Simulation summary

crystal  space group  system  method  remark  result  expt.
Li2TlSbBr6  R-3, No. 148  -  DD-PBE0  -  calculated max. energy gap near EF 3.759 eV; calculated E_gap (HOMO-LUMO) 3.759 eV  -
Ga2AlNP2  Cm  In substituting for Ga (site 1 of 4), 1 in 12  PBE0+SOC  -  calculated max. energy gap near EF 1.448 eV; calculated E_gap (HOMO-LUMO) 1.448 eV  -
Li9NS3  Pm-3m, No. 221  -  DFT (LDA)  -  calculated max. energy gap near EF 2.362 eV; calculated E_gap (HOMO-LUMO) 2.362 eV  -
ordered AlAs0.6Sb0.4  Cm, No. 8  -  DFT-r2SCAN  -  calculated max. energy gap near EF 1.051 eV; calculated E_gap (HOMO-LUMO) 1.051 eV  -
chalcopyrite CuAlSe2  I-42d  B substituting for Al, 1 in 8  DFT-HSE06  -  calculated max. energy gap near EF 2.327 eV; calculated E_gap (HOMO-LUMO) 2.327 eV  undoped CuAlSe2 (chalcopyrite, I-42d): band gap = 2.65 eV (110 K)
W3MoSe7Te  Pm, No. 6  Sb replacing Se (site 5 of 7), 1 out of 28  DFT (LDA)  -  calculated max. energy gap near EF 0.715 eV; calculated E_gap (HOMO-LUMO) 0.000 eV  -
NaTaO3  Cmcm  neutral Ta-on-Na antisite (4-fold site), 40-atom cell  WC  doubtful: the moment doesn't fit the electron count, so bands are partly filled on this k-mesh  calculated max. energy gap near EF 2.431 eV; calculated E_gap (HOMO-LUMO) 0.000 eV  NaTaO3 (perovskite): band gap = 4.0 eV (undoped photocatalyst)
ordered BaSe0.5Te0.5  R-3m, No. 166  -  WC  -  calculated max. energy gap near EF 1.545 eV; calculated E_gap (HOMO-LUMO) 1.545 eV  -
Mg5NiO6  C2/m, No. 12  neutral Mg vacancy defect (site 1 of 3), supercell of 36 atoms  DFT-HSE06  doubtful  calculated max. energy gap near EF 1.617 eV  -
In2Al3PAs4  I-4m2  -  DFT-HSE06  -  calculated max. energy gap near EF 1.760 eV; calculated E_gap (HOMO-LUMO) 1.760 eV  -
ordered In0.75Ga0.25As  R3m, No. 160  -  DFT-HSE06  -  calculated max. energy gap near EF 0.329 eV; calculated E_gap (HOMO-LUMO) 0.329 eV  In0.75Ga0.25As (alloy, F-43m): band gap = 0.57 eV (12 K, band-to-band photoluminescence peak)
CsCaSbCl6  P312, No. 149  Pb replacing Sb, x_Pb = 16.7%  DD-PBE0  doubtful: the k-mesh, or the interpolation on it, may be too coarse  calculated max. energy gap near EF 4.361 eV; calculated E_gap (HOMO-LUMO) 1.018 eV  -